## tetragonal ordered Cd₀.₆Zn₀.₄Te in I4̄m2
r2SCAN results
calculated band gap: 1.29 eV
experiment: Cd0.6Zn0.4Te (alloy, F-43m): band gap = 1.84 eV (film, 4.5 K, exciton photoluminescence plus binding energy)

## orthorhombic CaPtO₃ in Cmcm, shear strain of +1.5% between the [100] and [010] directions
HSE06 results
calculated band gap: 3.02 eV

## Ru5Ir in Amm2
HSE06 results
calculated band gap: 0.00 eV

## hexagonal LaH₃ in P6₃/mmc
PBEsol results
calculated band gap: 0.23 eV
experiment: LaH3 (Fm-3m): optical gap = 1.87 eV

## rhombohedral HfTi₂Cr₂N₅ in R3m, under biaxial strain of +0.8% in the (0001) plane
HSE06 results
calculated band gap: 0.00 eV

## cubic CaH₂ in Fm3̄m, under biaxial strain of +0.5% in the (001) plane
PBEsol results
calculated band gap: 0.00 eV

## tetragonal CuBiOTe in P4/nmm
mTASK results
calculated band gap: 0.31 eV
experiment: optical gap = 0.4 eV (optical absorption)

## rock salt ScSe, under biaxial strain of -4.5% in the (111) plane
HSE06 results
calculated band gap: 0.00 eV

## β-MoSi₂, +1.6% (101̄0) biaxial strain, out-of-plane dimension fixed
rSCAN results
calculated band gap: 0.16 eV

## monoclinic C₆H₈N₂O₂ in P2₁/c, under biaxial strain of +1% in the (010) plane
HSE06+D3 results
calculated band gap: 3.27 eV

## Hf4B3C in Pm-3m
BLYP results
calculated band gap: 0.00 eV

## triclinic CdGaAlSe₂TeS in P1, at the lattice parameters of MgGaAlSe₂TeS
TPSSh results
calculated band gap: 2.27 eV

## monoclinic Pt₂CuAl in P2/m
r2SCAN results
calculated band gap: 0.00 eV

## orthorhombic Cu₂Bi₂ZrO₄SeS in Cmcm
HSE06 results
calculated band gap: 1.24 eV

## orthorhombic Li₂ZnGeS₄ in Aem2
evGW@r2SCAN results
calculated band gap: 5.07 eV
experiment: Li2ZnGeS4 (β, monoclinic, Pc): band gap = 3.49 eV

## monoclinic Li₂LaSbTe₃S in Pm
r2SCAN results
calculated band gap: 1.17 eV

## HfTiCo2B6 in C2/m, at 10 GPa
HSE06 results
calculated band gap: 0.00 eV

## triclinic NaCuI₆ in P1̄
r2SCAN results
calculated band gap: 0.41 eV

## orthorhombic Pd₆AlPb in Amm2
HSE06 results
calculated band gap: 0.00 eV

## Pd8Ag in I4/mmm, +1.2% biaxial strain in the (001) plane
r2SCAN results
calculated band gap: 0.00 eV

## orthorhombic V₂FeIr₃ in Cmmm
r2SCAN results
remark: doubtful
calculated band gap: 0.00 eV

## monoclinic AuO in P2₁/c
mBJ results
calculated band gap: 0.39 eV

## TiN in P63/mmc
PBEsol results
calculated band gap: 0.00 eV
experiment: TiN (rock-salt (B1), Fm-3m): band gap = 0 eV (a metal, no gap)

## cubic TiMo in Fd3̄m
PBEsol+SOC results
calculated band gap: 0.00 eV

## orthorhombic ordered Sn₀.₅Si₀.₅O₂ in Pmma
HSE12s results
calculated band gap: 4.71 eV

## AuIn3Sb2Te2 in P-4m2
HSE06 results
remark: doubtful: the run may have ended in a false, metastable or unconverged electronic or spin state
calculated band gap: 0.00 eV

## rhombohedral Sc₂In₂GaN₅ in R3m, at a pressure of 20 GPa
SCAN results
calculated band gap: 2.30 eV

## triclinic MgGe₂O₅ in P1̄
PBEsol results
calculated band gap: 2.62 eV

## rhombohedral KScIn₂Br₆ in R3, R3 configuration, 100% heteroatomic pairs
DD-r2SCANH results
calculated band gap: 4.69 eV

## CdBi2S4 in R-3m
PBEsol+D3(BJ) results
calculated band gap: 0.95 eV

## trigonal KZnCoH₆ in P312, at a pressure of 10 GPa
r2SCAN results
calculated band gap: 1.56 eV

## hexagonal PtSi in P6₃/mmc, at the lattice parameters of PtGe
r2SCAN results
calculated band gap: 0.00 eV
experiment: unstrained PtSi (B31, Pnma): band gap = 0 eV (a metal, no gap)